Computed values

Q: What does DFT-LDA give for ScAlN2 in P4/mmm?
A: The alloy formation enthalpy from the Fm3̄m parent compounds ScN and AlN is 182.7 meV atom⁻¹, the G_VRH is 192.8 GPa, the E_Hill is 457.5 GPa, the Poisson's ratio νH in the Hill approximation is 0.186, the longitudinal wave speed cL in a polycrystal is 10.83 km/s and the polycrystalline transverse sound velocity is 6.723 km/s.

Q: What does SCAN give for a substitutional Hg impurity at the Cd site (site 2 of 2) in MgCd₂S₃ in P6₃mc (1-in-12 replacement) (remark: doubtful: it includes the strain energy of another functional's geometry)?
A: The substitution energy E_sub is 1.3 eV.

Task: estimate the DFT-LDA result for a sheet of MnTiI6 in R3 (2 layers).
Answer: EA 5.4 eV

Task: estimate the MACE-MPA-0 (machine-learned potential) result for CdMnTe2 in P-3m1 (remark: not the ground state; without LO-TO splitting).
Answer: highest-frequency Γ mode without LO–TO splitting 136 1/cm

Q: What does GGA-PBEsol give for a (101)-oriented BaZn₂P₂ surface in I4/mmm (3.8 Å thick film)?
A: The IP is 4.1 eV.
When BaZn2P2 (I4/mmm) is measured, the ionisation energy is 4.9 eV (powder, photoelectron yield spectroscopy).

Q: What does GGA-PBEsol give for a (100)-oriented In₂Al₂S₅O surface in C2 (9.1 Å thick film)?
A: The EA is 4.6 eV.

Task: estimate the r²SCAN result for N substituting for O (next to 2 Al and 2 Sc) in ScAlO3 in R32 (1 in 24).
Answer: net magnetic moment of the simulation cell (spin only) 1 μ_B and highest spin moment of any atom 0.604 μ_B

Task: estimate the GGA-PBEsol result for a (100)-oriented MnFe₅ surface in C2/m (6.8 Å thick film).
Answer: density of states within about 0.2 eV of the Fermi energy 1.193 states/eV per atom, spin polarization around the Fermi energy 23.14 % and highest spin moment of any atom 2.512 μ_B

Q: What does GGA-PBEsol give for a (001)-oriented PdNiGe surface in P4/nmm (12.4 Å thick film)?
A: The density of states within about 0.2 eV of the Fermi energy is 0.200 states/eV per atom.

Task: estimate the PET-OMat-S (machine-learned potential) result for CdHgSTe in R3m.
Answer: C44 6.40 GPa, Poisson's ratio νH in the Hill approximation 0.384, longitudinal wave speed cL in a polycrystal 2.846 km/s, polycrystalline transverse sound velocity 1.235 km/s and Debye temperature from elastic wave velocities 131.4 K

Q: What does DFT-LDA give for Sc3AlIn2N6 in C2/m?
A: The alloy formation enthalpy from the C2/m parent compounds ScInN₂ and ScAlN₂ is 41.94 meV atom⁻¹.

Q: What does r²SCAN give for the (101) surface of RuNiSi4 in P4/mmm (12.7 Å film)?
A: The average nearest-neighbor distance is 2.305 Å and the slab thickness between the outermost nuclei is 10.78 Å.

Task: estimate the DFT-LDA result for a (101̄0)-oriented NiAs-type SnCu surface (14.3 Å thick film).
Answer: density of states within about 0.2 eV of the Fermi energy 0.431 states/eV per atom

Q: What does HSE03 give for a (110)-oriented gamma-copper(I) iodide surface (10.5 Å thick film)?
A: The EA is 2.7 eV.
In the lab, CuI (F-43m) shows an electron affinity of 3 eV.

Q: What does GGA-PBEsol give for hcp Zn in P63/mmc?
A: The ρλ figure of merit for c-axis transport is 7.396 10⁻¹⁶ Ω m².

Task: estimate the SCAN result for a neutral vacant La site in LaAu₂ in Imma (supercell size: 24 atoms).
Answer: density of states within about 0.4 eV of the Fermi energy 0.624 states/eV per atom

Task: estimate the MACE-MPA-0 (machine-learned potential) result for the neutral C interstitial in W₃MoSi₈ in P2/m (24-atom supercell, referenced to the pure elements).
Answer: E_f 3.9 eV

Q: What does GGA-PBE give for a (101̄0)-oriented NiAs-type titanium monosulfide surface (5.6 Å thick film)?
A: The density of states within about 0.2 eV of the Fermi energy is 0.647 states/eV per atom.

Q: What does GGA-PBE give for a (112̄0)-oriented Ga₃Al₂P₅ surface in R3m (7.8 Å thick film)?
A: The surface energy γ is 0.8 J m⁻².

Task: estimate the MS2 result for a (110)-oriented rock-salt calcium selenide surface in Fm3̄m (10.4 Å thick film) (remark: doubtful: it includes the strain energy of another functional's geometry).
Answer: surface energy γ 0.9 J m⁻²

Q: What does rev-vdW-DF2 give for a nanosheet of 2H-tungsten ditelluride in P6₃/mmc (layer count 1)?
A: The calculated minimum vertical band gap is 1.122 eV.

Q: What does GGA-PBEsol give for a neutral Sc vacancy in ScRuP in P-62m (27-atom cell)?
A: The density of states within about 0.4 eV of the Fermi energy is 0.361 states/eV per atom.

Q: What does GGA-PBEsol give for a (101̄1)-oriented BaCd₂Sb₂ surface in P3̄m1 (3.7 Å thick film)?
A: The IP is 4.0 eV.

Q: What does PBE+D3(BJ) give for a sheet of BiSb3Te6 in Cm (2 layers)?
A: The cleavage energy is 0.5 J m⁻².

Task: estimate the HSE result for a neutral F vacancy in cubic RbCdF3 in Pm-3m (40-atom cell).
Answer: calculated largest spacing between adjacent energy levels near the Fermi level 3.438 eV, calculated E_gap (HOMO-LUMO) 0.731 eV and highest spin moment of any atom 0.097 μ_B

Task: estimate the PBE0@PBE result for the (010) surface of alpha-PbF2 in Pnma (7.7 Å film).
Answer: EA 1.6 eV

Task: estimate the HSE06@PBE result for the (100) surface of HfZrO4 in Pmmn (3.6 Å film).
Answer: calculated minimum vertical band gap 5.596 eV

Task: estimate the PET-OMat-S (machine-learned potential) result for Mn₃InC in Pm3̄m.
Answer: volume per atom 12 Å3/atom

Q: What does GGA-PBEsol give for strontium zinc oxysulfide (SrZnOS) in Cmcm?
A: The bulk elastic modulus is 74 GPa.

Q: What does GGA-PBE give for a substitutional Li impurity at the Zn site in CsCl-type LaZn (1-in-16 replacement)?
A: The substitution energy E_sub is 0.7 eV.

Q: What does rSCAN give for a neutral vacant O site (3-fold site) in a sheet of MgH₄ZnO₄ (20-atom supercell, referenced to the pure elements) (remark: doubtful: it includes the strain energy of another functional's geometry)?
A: The E_f is 4.0 eV.

Q: What does DFT-LDA give for a sheet of MoTe2?
A: The IP is 5.2 eV.